spinel MgAl2Se4 was studied in r2SCAN+rVV10, where its volume equals 22 A^3/atom. SrPd3B (Pm-3m, #221) was studied in GGA-PBE, where its volume equals 17 A^3/atom. Li5Ba (P6/mmm) was studied in GGA-PBEsol, where its volume equals 28 A^3/atom. MgP (Fm-3m) was studied in GGA-PBEsol, where its volume equals 18 A^3/atom. Within r2SCAN+rVV10, Zr4P3Te2 (R-3m, #166) is found to have a volume of 22 A^3/atom. PaRe2 (Fd-3m, #227) was studied in r²SCAN, where its volume equals 19 A^3/atom. Within r²SCAN, Lu4RuIr (P4/mmm, #123) is found to have a volume of 23 A^3/atom. Within r²SCAN, VCo3B4 (Pmm2, #25) is found to have a volume of 8 A^3/atom. Within HSE, Sr3GaN3 (P6_3/m, #176) is found to have a volume of 19 A^3/atom. In the lab, Sr3GaN3 (P63/m) shows a volume of 19.25 Å³/atom (235 K, diffraction). Within r2SCAN+rVV10, BaNdBi6 (Fm-3m, #225) is found to have a volume of 32 A^3/atom. SrThAu2Ge2 (P-3m1, #164) was studied in GGA-PBEsol, where its volume equals 23 A^3/atom. Within r²SCAN, Li2CaPb (Fm-3m, #225) is found to have a volume of 21 A^3/atom.